DFT results

crystal & space group & system & measured & method & remark & result \\
\hline
In2AlBP4 & Cm & - & - & r2SCAN meta-GGA & - & D_calc 3.967 g/cm³; mean NN distance 2.232 Å; a 14.18 Å; b lattice parameter 3.819 Å; lattice parameter c 6.742 Å; lattice angle β of the conventional cell 116.2 ° \\
AlSb & - & - & volume 28.86 Å³/atom (diffraction) & r2SCAN meta-GGA & - & average volume per atom 30 Å³/atom \\
cubic perovskite SrCoO3 & Pm-3m & FM ordering & - & AM05 & - & calculated band-gap energy 0.0 eV \\
Sr2GaVO6 & Fm-3m & - & - & TPSS & - & electron effective mass m* 1.59 m0 \\
ordered W0.5Mo0.5O3 & P2_1/m & pressurized to 8 GPa & - & SevenNet-0 (machine-learned potential) & - & average volume per atom 14 Å³/atom \\
AuBiCl4 & Cmmm & pressurized to 6 GPa & - & PBE+D3(BJ) & - & d_max from Au to its first coordination shell 2.574 Å; volume change -12.78 % \\
B2NAs & P3m1 & - & - & PET-OMat-S (machine-learned potential) & - & formation energy 0.2 eV/atom \\
HfZr2SiO8 & Cm & - & - & GGA-PBEsol & - & calculated band-gap energy 3.6 eV \\
Al2LuScO6 & P-6m2 & - & - & SevenNet-l3i5 (machine-learned potential) & - & formation energy -2.8 eV/atom \\
V2SbTe2 & P63/mmc & - & - & DFT-LDA & doubtful: it includes the strain energy of another functional's geometry & formation energy -0.1 eV/atom \\
WMo2VTe8 & Pm & - & - & optB88-vdW & doubtful: it includes the strain energy of another functional's geometry & formation energy -0.2 eV/atom \\
Pt3SSe4Te & Cm & - & - & PBE+D3(BJ) & - & formation energy -0.1 eV/atom \\
ordered Si0.875Ge0.125 & Cm & - & - & r2SCAN meta-GGA & - & a 14.37 Å; b lattice parameter 3.847 Å; lattice parameter c 6.662 Å; D_calc 2.740 g/cm³; mean NN distance 2.355 Å; lattice angle β of the conventional cell 117.6 ° \\
CrSnO4 & Cmmm & - & - & BLYP & - & largest single-site spin moment (m_max) 1.975 μ_B \\
one-dimensional long-period superstructure PdCu3 & P4/mmm & - & PdCu3 (P4mm): volume 12.61 Å³/atom (diffraction) & PET-OMat-S (machine-learned potential) & - & average volume per atom 13 Å³/atom \\
Si & - & pressurized to 10 GPa & - & PET-MAD-S 1.6 (machine-learned potential) & - & enthalpy difference with respect to the Pm-3m structure -181.9 meV per atom \\